CoGaGeRu (F-43m, no. 216), (110) slab, d_slab = 10.4 Å | hybrid DFT (HSE06) | electronic density of states near the Fermi level (within about 0.2 eV) 0.324 states/eV per atom
tetragonal YC2 (I4/mmm) | AM05 | electronic density of states near the Fermi level (within about 0.4 eV) 0.258 states/eV per atom
cubic Zr2C (Fd-3m), (001) surface, 4.7 Å film | r²SCAN+SOC | CBM depth below vacuum 3.4 eV
2H-tantalum(IV) sulfide (P63/mmc, no. 194), Cd_Ta, 1 out of 8 | optB88-vdW (remark: doubtful: the cells may differ in a second way, such as a distortion that only some of them made, so their differences needn't come from the stated change) | electronic density of states near the Fermi level (within about 0.4 eV) 0.569 states/eV per atom
GaRu4Y5 (P4/mmm, no. 123), (110) slab, d_slab = 9.6 Å | DFT (LDA) (remark: doubtful) | electronic density of states near the Fermi level (within about 0.2 eV) 0.895 states/eV per atom
AsGa7Sb6 (Imm2, no. 44), Vac_Ga⁰ (site 1 of 4), calculated in a cell of 28 atoms | hybrid DFT (HSE06) | computed maximum gap around the Fermi energy 0.428 eV | computed energy gap between occupied and unoccupied states 0.000 eV
Al2LaY4 (R-3m, no. 166) | DFT-PBEsol | electronic density of states near the Fermi level (within about 0.2 eV) 0.861 states/eV per atom
Cl6HgK2Mn (P-1, no. 2), (110) slab, d_slab = 7.2 Å | HISS (remark: not the ground state; doubtful: the cells may differ in a second way, such as a distortion that only some of them made, so their differences needn't come from the stated change) | computed VBM–CBM gap 4.9 eV
γ-tungstic oxide, Al_W (site 2 of 2), 1 out of 8 | DFT (r2SCAN) | total magnetization of the cell 3 μB | max. atomic spin moment ms 0.862 μB
Cs2H6NaSc (Fm-3m, no. 225), (110) slab, d_slab = 6.3 Å | N12-SX | computed smallest direct gap 4.115 eV
Ca2Pt3RhSn4 (P-4m2, no. 115), Vac_Sn⁰ (site 1 of 3), calculated in a cell of 30 atoms | DFT (r2SCAN) | mean outward NN displacement Δr around the defect 0.070 Å | maximum atomic displacement in the host lattice 0.176 Å
SnZnS2 (Cm) | rev-vdW-DF2 | computed VBM–CBM gap 1.4 eV
Ni3Sn (P63/mmc), Au substituting for Sn, 1 in 6 | WC | electronic density of states near the Fermi level (within about 0.4 eV) 1.199 states/eV per atom
Al2Ti (P63/mmc, no. 194), Vac_Ti⁰, supercell of 36 atoms, under titanium-rich conditions | DFT (r2SCAN) | formation enthalpy 3.1 eV
MoTe8TiW2 (P1, no. 1) | HSEsol | electronic density of states near the Fermi level (within about 0.4 eV) 0.313 states/eV per atom
AsSZr (Immm, no. 71), (100) slab, d_slab = 8.9 Å | hybrid DFT (HSE06) | computed VBM–CBM gap 0.0 eV
CoPt2 (I4/mmm, no. 139), (110) slab, d_slab = 9.6 Å | hybrid DFT (HSE06) | computed VBM–CBM gap 0.0 eV
Mn2NbS6, As_S (next to 1 Mn and 2 Nb) in a sheet, 1 out of 18 | DFT (r2SCAN) | length of lattice vector a 3.368 Å | b-axis length 17.39 Å | thickness between the outermost atoms 3.231 Å | average nearest-neighbor distance at the 3-coordinate dopant site 2.568 Å | relative variation of the area per atom 0.578 %
C40 chromium disilicide (P6222, no. 180), Cd_Si, 1 out of 18 | hybrid DFT (HSE06) | computed maximum gap around the Fermi energy 0.335 eV | computed energy gap between occupied and unoccupied states 0.335 eV | total magnetization of the cell 2 μB | max. atomic spin moment ms 1.448 μB; vs measured: undoped CrSi2 (P6222): band gap = 0.36 eV (single crystal, indirect, optical)
GeNb3Si2Ti3 (P-62m, no. 189) | hybrid DFT (HSE06) | electronic density of states near the Fermi level (within about 0.4 eV) 0.525 states/eV per atom | Voigt–Reuss–Hill shear modulus 97.38 GPa | polycrystalline Young's modulus (Hill) 248.0 GPa | C11 309.7 GPa | C12 112.0 GPa | C13 133.0 GPa
Ti2ZnN (P63/mmc), Pb substituting for Ti, 1 in 16 | hybrid DFT (HSE06) | electronic density of states near the Fermi level (within about 0.4 eV) 0.338 states/eV per atom
Ga2RhSc4Zn (R-3m, no. 166), Vac_Ga⁰, 32-atom simulation cell, with respect to the elemental phases | DFT (r2SCAN) | formation enthalpy 1.9 eV
ScAl5N6 (P31m), neutral Al vacancy (site 2 of 2), 36-atom cell | HLE17 | computed maximum gap around the Fermi energy 2.311 eV | computed energy gap between occupied and unoccupied states 0.852 eV
AlRhRuTi (F-43m, no. 216), (110) slab, d_slab = 4.3 Å | DFT-PBEsol | electronic density of states near the Fermi level (within about 0.2 eV) 0.716 states/eV per atom
La2RhSn4 (Amm2, no. 38) | DFT (r2SCAN) | lowest optical-branch frequency at the BZ center (negative for an imaginary mode) 42.71 cm^-1
AgCuIn2Se4 (I-42m), Sb substituting for Se, 1 in 16 | DFT-PBEsol | energy of substitution 1.3 eV
InRh2Sn (I4/mmm, no. 139), (100) slab, d_slab = 6.5 Å | DFT-PBEsol | WF 4.6 eV
AuNb2 (Fmmm, no. 69) | DFT (LDA) | electronic density of states near the Fermi level (within about 0.4 eV) 0.677 states/eV per atom
Ni2PtSi4 (R-3m, no. 166) | DFT-PBEsol (remark: without LO-TO splitting) | highest-frequency Γ mode without LO–TO splitting 384 cm^-1
Al8W3 (C2/m, no. 12), (100) slab, d_slab = 13.4 Å | DFT (LDA) | γ_surf 2.6 J/m2
AlRu5Ti4 (P4/mmm, no. 123), (101) slab, d_slab = 8.9 Å | DFT (r2SCAN) | average nearest-neighbor distance 2.491 Å | slab thickness d between the centres of the outermost atoms 8.194 Å | separation of the closest pair of atoms 2.400 Å
Ag2NiO2 (R-3m, no. 166) | DFT-PBEsol | length of lattice vector a 2.861 Å | unit-cell parameter c 24.80 Å; vs measured: a = 2.919, c = 24.031 Å (layered rhombohedral, powder, X-ray diffraction)